First-principles data

[PET-OMAD-S (machine-learned potential)] trigonal gallium indium nitride GaIn2N3 (P-3m1, no. 164): V/N = 11.5 Å3/atom
[r2SCAN meta-GGA] cubic Mo (molybdenum) (Im-3m, no. 229): V/N = 15.7 Å3/atom; vs expt.: volume = 15.57 Å³/atom (diffraction)
[DFT (PBE)] AlInMnNi (P4/mmm), +1% biaxial strain in the (001) plane: V/N = 14.7 Å3/atom
[DFT (PBE)] Pd3Ni3Sn2 (Pmm2): V/N = 15.2 Å3/atom